Computed values

formula & symmetry & functional & remark & result & observed \\
\hline
thortveitite-type Mn$_{2}$P$_{2}$O$_{7}$ & - & B3LYP & - & unit-cell parameter a 6.701 Å; lattice parameter b 8.646 Å; unit-cell edge length c 4.603 Å; interaxial angle β 103.24 ° & a = 6.62, b = 8.578, c = 4.538 Å (powder, 296 K, X-ray diffraction, on the paper's own axes) \\
MgCr2O4 & Cmcm & AM05 & in its own antiferromagnetic order & total magnetic moment per atom 0.00 μ_B/atom & - \\